{"formula": "famatinite-type Cu3AsSe4", "case": "+1.5% [001] uniaxial strain, lateral dimensions fixed", "xc": "PET-OMat-S (machine-learned potential)", "energy relative to the unstrained cell [meV/atom]": 1.258, "uniaxial stress, positive in tension [GPa]": 1.198}
{"formula": "TaCu", "sg": "R-3m", "xc": "PET-OMat-S (machine-learned potential)", "volume [Å³/atom]": 15.6}
{"formula": "Al3NP2", "sg": "C222, No. 21", "case": "under uniaxial strain of -1% in the [100] direction", "xc": "GGA-PBEsol", "lattice constant a [Å]": 5.042, "lattice constant b [Å]": 15.22, "lattice constant c [Å]": 5.125, "density [g/cm³]": 2.650, "mean distance to the nearest neighbour [Å]": 2.092, "shortest distance from P to its first shell of neighbours [Å]": 2.299}
{"formula": "YAlGaN3", "sg": "P3m1, No. 156", "xc": "GGA-PBE", "electron effective mass [m_e]": 0.38}
{"formula": "HgZn5Te6", "sg": "Pm, No. 6", "xc": "GGA-PBEsol", "formation energy [eV/atom]": -0.35}
{"formula": "YTaFe4", "sg": "P-6m2, No. 187", "case": "ISPIN = 1", "xc": "GGA-PBE", "computed band gap [eV]": 0.00}
{"formula": "TaNb2C3", "sg": "P-6m2, No. 187", "case": "under biaxial strain of +2.4% in the (0001) plane, other dimensions fixed", "xc": "GGA-PBE", "density of states within about 0.4 eV of the Fermi level [states/eV per atom]": 0.444}
{"formula": "Ir2NiCoAl8", "sg": "C222, No. 21", "xc": "GGA-PBE", "density of states within about 0.4 eV of the Fermi level [states/eV per atom]": 0.476}
{"formula": "TaSiC2", "sg": "P3m1, No. 156", "case": "biaxially strained by +3% in the (0001) plane", "xc": "GGA-PBEsol", "volume [Å³/atom]": 12.6}
{"formula": "wurtzite aluminum antimonide", "xc": "GGA-PBEsol", "volume [Å³/atom]": 29.1, "experiment": "AlSb (F-43m): volume = 28.86 Å³/atom (diffraction)"}
{"formula": "Sn7C3Ge4", "sg": "R3m, No. 160", "xc": "GGA-PBE", "density of states within about 0.4 eV of the Fermi level [states/eV per atom]": 0.143}
{"formula": "ZrTeO4", "sg": "Cmmm, No. 65", "xc": "mBJ", "electron effective mass [m_e]": 0.49}
{"formula": "Zn2PBr", "case": "sheet", "xc": "GGA-PBEsol", "mean in-plane Young's modulus of the sheet [N/m]": 54.14}
{"formula": "Sn3PtS6Se2", "sg": "Cm, No. 8", "case": "under an applied pressure of 1 GPa", "xc": "r²SCAN+D3(BJ)", "volume [Å³/atom]": 22.0}
{"formula": "GePH6F", "case": "nanosheet", "xc": "r²SCAN", "remark": "doubtful", "hole mass (harmonic mean over directions) [m_e]": 3.344}
{"formula": "HfZrSiGe", "sg": "Pm", "case": "+2% biaxial strain in the (001) plane", "xc": "r²SCAN", "density of states within about 0.2 eV of the Fermi level [states/eV per atom]": 0.290, "energy relative to the unstrained cell [meV/atom]": 10.60, "mean in-plane stress, positive in tension [GPa]": 4.769}